First-principles data

According to DFT-PBEsol, VGe3 in Pm-3n (+0.8% uniaxial strain along [111]) has a unit-cell parameter a of 5.013 Å, a ρ_calc of 7.089 g/cm³, an avg. NN distance rNN of 2.577 Å, a minimum first-shell distance around Ge of 2.506 Å, a maximum distance from Ge to its first-shell neighbors of 3.088 Å and an average lateral strain of -0.402 %.
According to rVV10, orthorhombic Ge₂SSe in #31 (at 1.5 gigapascals) has a calculated minimum direct band gap of 1.078 eV. When Ge2SSe (alloy, Pnma) at ambient pressure is measured, the smallest direct gap is 1.38 eV (polarised absorption and photoreflectance).
According to DFT-PBEsol, K2NiF4-type dicalcium silicate (+1% (110) biaxial strain) has an E_strain of 2.258 meV atom⁻¹ and a mean in-plane normal stress in the tension-positive convention of 3.741 GPa.
At the DFT-PBE level, rhombohedral Ga₂PCl in #166 shows an E_form of -0.30 eV per atom.